Simulation summary

We ran PBEsol on In2Ge2O7 (Fd-3m) (+3.6% biaxial strain in the (001) plane) (remark: doubtful) and found that its hole conductivity effective mass (directional harmonic mean) is 1.153 m₀. We ran PBEsol on Y2AlBN4 (Pm) and found that its hole conductivity effective mass (directional harmonic mean) is 1.517 m₀. When CsNaF2 (R-3m) is calculated with LDA, the hole conductivity effective mass (directional harmonic mean) is 1.786 m₀. We ran LDA on GaBN2 (P-62m) and found that its hole conductivity effective mass (directional harmonic mean) is 1.114 m₀. We ran r2SCAN on 2H-WSe2 (P63/mmc) (under +4.5% shear between [1-100] and [0001]) and found that its hole conductivity effective mass (directional harmonic mean) is 0.772 m₀. Measurements on WSe2 (monolayer, P63/mmc) find a hole mass of 0.45 m_e (monolayer, temperature dependence of Shubnikov-de Haas oscillation amplitude). When Zr3GeO8 (Pmm2) is calculated with LDA (remark: doubtful), the hole conductivity effective mass (directional harmonic mean) is 1.905 m₀. We ran PBEsol on YNbO4 (Imm2) (remark: doubtful) and found that its hole conductivity effective mass (directional harmonic mean) is 4.726 m₀. We ran PBE on rock-salt RbBr (Fm-3m) and found that its hole conductivity effective mass (directional harmonic mean) is 1.548 m₀. When Sr2ZrTiO6 (Fm-3m) (at the lattice parameters of Ba2ZrTiO6) is calculated with SCAN, the hole conductivity effective mass (directional harmonic mean) is 1.308 m₀. We ran PBE on Ba2ZrTiO6 (P4/mmm) ((100) plane strained biaxially by +2%) (remark: doubtful) and found that its hole conductivity effective mass (directional harmonic mean) is 1.283 m₀. When Ge2Sb2S5 (P-3m1) is calculated with rev-vdW-DF2, the hole conductivity effective mass (directional harmonic mean) is 0.360 m₀. We ran PBEsol on BaSrTi2O6 (Fm-3m) (remark: doubtful) and found that its hole conductivity effective mass (directional harmonic mean) is 1.114 m₀. When GeSi2 (P3m1) is calculated with PW91, the hole conductivity effective mass (directional harmonic mean) is 0.163 m₀. When NaMnAs (P4/nmm) ((110) plane strained biaxially by +2.4%) is calculated with PBE (remark: doubtful: the gap is so narrow that the bands may be inverted), the hole conductivity effective mass (directional harmonic mean) is 0.357 m₀. We ran PBE on ScInN2 (R-3m) (uniaxially strained by +1.5% along [0001]) and found that its hole conductivity effective mass (directional harmonic mean) is 0.428 m₀, its strain energy is 2.624 meV/atom and its uniaxial stress (tension positive) is 4.582 GPa. When Li2TaNbO6 (P4/m) (pressure: 20 GPa) is calculated with PBEsol (remark: doubtful), the hole conductivity effective mass (directional harmonic mean) is 0.704 m₀.